Computed values

A (100) slab of AlFeMn (P4/nmm, no. 129) (d_slab = 4.2 Å) was studied in GGA-PBEsol, where its theoretical band gap equals 0.00 eV.

Mo₄Ta₃ (R-3m, no. 166) was studied in HSE06 hybrid DFT, where its theoretical band gap equals 0.00 eV.

Within HSE06 hybrid DFT, the (100) surface of TiCo2Al (Imm2) (9.2 Å film) is found to have a theoretical band gap of 0.00 eV.

Within GGA-PBEsol, a (110) slab of Ni₃La₂Si₂ (C2/m, no. 12) (d_slab = 10.4 Å) is found to have a theoretical band gap of 0.00 eV.

A (11-20) film of KIrS2 (about 11 Å thick (on the ordered crystal's own axes), with Rb for the outermost K) was studied in HSE06 hybrid DFT, where its theoretical band gap equals 1.38 eV.

The (100) surface of MnZn2N3 (Cmc21) (14.1 Å film) was studied in HSE06 hybrid DFT (remark: not the ground state), where its theoretical band gap equals 0.98 eV.

Within HSE06 hybrid DFT, Ti2TaSiGe5 (C2) is found to have a theoretical band gap of 0.00 eV.

KBr3 (R-3m) was studied in LAK, where its theoretical band gap equals 2.59 eV.

Zr3Hf3Ge2P (P-62m) was studied in HSE06 hybrid DFT, where its theoretical band gap equals 0.00 eV.

Within HSEsol+SOC, a 2D sheet of Pt₃Hf₂S₇Se₃ (Cm, no. 8) (1-layer slab) is found to have a theoretical band gap of 1.45 eV.

Within HSEsol, the (100) surface of CaLa2ThN4 (I4/mmm) (12.8 Å film) is found to have a theoretical band gap of 1.63 eV.

Within GGA-PBEsol, a (010) slab of Bi₂La₄AsN₂ (C2/m, no. 12) (d_slab = 4.2 Å) is found to have a theoretical band gap of 0.00 eV.

Within SOGGA11-X, Ag₃CuCa₄Te₄F₄ (I-42m, no. 121) is found to have a theoretical band gap of 3.94 eV.

A (100) slab of Sn₃TeSe₃ (P2₁/m, no. 11) (d_slab = 8.8 Å) was studied in HSE06 hybrid DFT, where its theoretical band gap equals 0.00 eV.

Within HSE06 hybrid DFT, a (010) slab of PdSr₃Ba₂ (Immm, no. 71) (d_slab = 11.9 Å) is found to have a theoretical band gap of 0.00 eV.

Within r2SCAN meta-GGA, ordered EuSe₀.₅S₁.₅ (Imm2, no. 44) is found to have a theoretical band gap of 0.00 eV.

BiZnSrSb (I4/mmm, no. 139) was studied in HISS+SOC, where its theoretical band gap equals 0.00 eV.

A (11-20) slab of HgP₂ (P6₃/mmc, no. 194) (d_slab = 9.9 Å) was studied in HSE06 hybrid DFT, where its theoretical band gap equals 0.00 eV.

Within DFT-LDA, a 2D sheet of ordered In₀.₇₅Ga₀.₂₅Te₀.₂₅Se₀.₇₅ (Pm, no. 6) (2-layer slab) is found to have a theoretical band gap of 0.92 eV.

Within optPBE-vdW, ordered Hf₀.₂₅Ti₀.₇₅Se₂ (P-3m1, no. 164) is found to have a theoretical band gap of 0.00 eV.

The (100) surface of CaNi2O5 (Pmmn) (7.2 Å film) was studied in HSE06 hybrid DFT, where its theoretical band gap equals 2.14 eV.

A (001) slab of GaTi₂ (Cmcm, no. 63) (d_slab = 9.1 Å) was studied in r2SCAN meta-GGA, where its theoretical band gap equals 0.00 eV.

Within HSE06 hybrid DFT, Zn2Sn2PBi2Sb (P1) (remark: doubtful) is found to have a theoretical band gap of 0.25 eV.

A (100) slab of ordered Sc₀.₂In₀.₆Al₀.₂N (Imm2, no. 44) (d_slab = 3.4 Å) was studied in HSE06 hybrid DFT, where its theoretical band gap equals 2.00 eV.

A (10-10) slab of Al₃NiNb₂ (P6₃/mmc, no. 194) (d_slab = 8.9 Å) was studied in SOGGA, where its theoretical band gap equals 0.00 eV.

Within MS-B86bl, a (100) slab of Ga₂Pt₂Ca (I4/mmm, no. 139) (d_slab = 6.1 Å) is found to have a theoretical band gap of 0.00 eV.

Within r2SCAN meta-GGA, ordered Mg₀.₅Zn₀.₂₅Cd₀.₂₅Te₀.₂₅Se₀.₇₅ (Cm, no. 8) is found to have a theoretical band gap of 1.53 eV.

Within DFT-LDA, sodium bifluoride (Pnnm, no. 58) is found to have a theoretical band gap of 6.74 eV.

AgPtSc (P4/nmm, no. 129) was studied in r2SCAN+SOC, where its theoretical band gap equals 0.00 eV.

Within MS1, a 2D sheet of germanium phosphide (R-3m, no. 166) (2-layer slab) is found to have a theoretical band gap of 0.94 eV. As measured, bulk GeP (C2/m) has a band gap of 0.9 eV.

Within HSE06 hybrid DFT, a (100) slab of Ti₅Si (Cmmm, no. 65) (d_slab = 3.9 Å) is found to have a theoretical band gap of 0.00 eV.

A (110) slab of NH₄At (P-43m, no. 215) (d_slab = 15.4 Å) was studied in r2SCAN meta-GGA, where its theoretical band gap equals 2.84 eV.